First-principles data

Compound	Space group	Case	experiment	Functional	Remark	Result
Na₆Pb₃P₄S₁₆	R3m	-	Na6Pb3P4S16 (β, cubic): density = 3.584 g/cm³ (173 K, calculated from X-ray cell)	r2SCAN	-	density ρ 3.41 g/cc; energy relative to competing phases -15 meV/atom; E_coh 3.45 eV/atom
CuCdAlTe₃	C222₁	-	-	HSE06	-	calculated band gap Eg 1.91 eV
PdPtBi₂	P3̄m1	-	-	r2SCAN	-	magnetization M 0.00 μB/atom
monoclinic lanthanum(III) phosphate	-	-	formation enthalpy = -1994 kJ/mol (powder, 298 K, oxide melt solution calorimetry)	r2SCAN	-	formation energy from the elements -3.31 eV/atom
zinc pyroarsenate (Zn₂As₂O₇)	C2/c	-	-	a hybrid's calculation of manganese's light (HSE06 ΔSCF on r²SCAN+U's structure, scaled to measurement)	-	Mn²⁺ photoluminescence (PL) energy 1.773 eV
orthorhombic-I zirconium(IV) oxide(111)	Pbca	-	ZrO2 (monoclinic, P21/c): mean surface energy = 1.9 J/m² (surface enthalpy, derived from experimental data)	r2SCAN	-	surface energy per unit area 1.49 J m-2
ZnMnSi2O6	P21/c	-	-	r²SCAN+U	the magnetic order is undecided	max. atomic moment 4.15 μ_B; magnetization 0.00 T; energy advantage of parallel spin alignment over the best alternative arrangement -1 meV per magnetic atom
SrCd₂Cl₆	Pbcn	-	-	r2SCAN	-	shear elastic modulus 14 GPa; E-modulus 36 GPa
DyMg4O(BO3)3	Cm	-	-	PBEsol	-	non-f band gap (PBEsol, valence from the Hubbard-I limit) 4.1 eV
Al₂SiTe	I4̄2d	Fe_Al defect	-	the study of a defect (r²SCAN, against HSE06's band edges)	-	defect formation energy at mid-gap under the most favorable growth conditions 2.78 eV
Fe4GaAl3	Pmmm	-	-	r2SCAN	-	density ρ 6.09 g/cc; energy relative to competing phases -4 meV/atom; E_coh 4.26 eV/atom; DOS at the Fermi level 0.22 per eV per atom
Fe₆SiB₂(011)	Immm	-	-	r2SCAN	-	surface energy per unit area 2.39 J m-2